First-principles data

## ε-bismuth sesquioxide, biaxial ε_∥ = +1.5%, (100) plane
DFT-LDA results
atomic volume: 17 A^3/atom
experimental value: unstrained Bi2O3 (Pccn): volume 17.62 Å³/atom (293 K, diffraction)

## chromium diarsenide in P6₃/mmc
MS2 results
atomic volume: 17 A^3/atom

## Ru₂W₃Ta₂ in R3̄m
DFT (r2SCAN) results
atomic volume: 16 A^3/atom

## InPd₂Pt in P4/mmm
hybrid DFT (HSE06) results
atomic volume: 16 A^3/atom

## HgPb₂CdS₃Se in Pm
DFT (PBEsol) results
atomic volume: 29 A^3/atom

## ordered In₀.₁₂₅Ga₀.₈₇₅As in R3m
DFT (PBEsol) results
atomic volume: 23 A^3/atom

## Hg₄Mg₂Te₃Se₃ in P1
DFT (PBEsol) results
atomic volume: 31 A^3/atom

## GaKSe₂ in C2/c, biaxial ε_∥ = +0.8%, (001) plane
DFT-LDA results
atomic volume: 28 A^3/atom

## ordered BaAs₀.₂₅P₂.₇₅ in P1
PET-MAD-S 1.6 (machine-learned potential) results
atomic volume: 26 A^3/atom

## TaSnAsO₆ in P312
DFT (r2SCAN) results
atomic volume: 12 A^3/atom

## V₂TiTa₂N₅ in P3m1
DFT (PBEsol) results
atomic volume: 10 A^3/atom

## GaTlCu₂Se₄ in I4̄2m
N12 results
atomic volume: 24 A^3/atom

## Ta₂Zr₂SiGe in Cmcm
hybrid DFT (HSE06) results
atomic volume: 18 A^3/atom

## PbCd2Hg2Se5 in I-4m2
DFT (r2SCAN) results
atomic volume: 31 A^3/atom

## NaGaSi in P4/nmm
DFT-LDA results
atomic volume: 20 A^3/atom

## SnCoLa₃ in Pm3̄m
DFT (r2SCAN) results
atomic volume: 30 A^3/atom

## BaSrZr2O6 in Imm2
DFT (PBEsol) results
atomic volume: 14 A^3/atom

## Mo₂W in Cmme
PET-OMat-S (machine-learned potential) results
atomic volume: 16 A^3/atom

## Na₂RbCsSeTe in P4mm
r²SCAN+SOC results
atomic volume: 36 A^3/atom

## TiTaRuAl3 in Amm2
HSEsol results
atomic volume: 15 A^3/atom

## ordered Ta₁.₂₅Nb₀.₇₅Pt in I4mm
PET-OMat-S (machine-learned potential) results
atomic volume: 17 A^3/atom

## VLiMgO₄ in Cmcm, under 2.5 GPa pressure
vdW-DF2 results
atomic volume: 11 A^3/atom
experimental value: VLiMgO4 (Cmcm) at ambient pressure: volume 10.80 Å³/atom (293 K, diffraction)

## AcOH in R3̄m
MS0 results
atomic volume: 17 A^3/atom

## YRhAuCd in Pmmm
optB88-vdW results
atomic volume: 20 A^3/atom

## LuBa₂PO₆ in Fm3̄m
DFT-LDA results
atomic volume: 12 A^3/atom

## GaNiPtSc in P6̄m2
PET-OMat-S (machine-learned potential) results
atomic volume: 16 A^3/atom

## zirconium nitride bromide in P4/nmm
DFT (r2SCAN) results
atomic volume: 20 A^3/atom
experimental value: ZrNBr (Pmmn): volume 21.37 Å³/atom (diffraction)

## Cu₂Mg₂Ba₃P₄ in P3̄m1
PET-MAD-S 1.6 (machine-learned potential) results
atomic volume: 24 A^3/atom

## ZnAu₄ in I4/mmm
DFT-LDA results
atomic volume: 16 A^3/atom

## SnGdN in P4/nmm
hybrid DFT (HSE06) results
atomic volume: 23 A^3/atom

## Nb3CrC4 in Pm-3m
DFT (PBEsol) results
atomic volume: 11 A^3/atom

## kawazulite (Bi₂Te₂Se), uniaxially strained by +1.5% along [11̄00]
r²SCAN+D3(BJ) results
atomic volume: 33 A^3/atom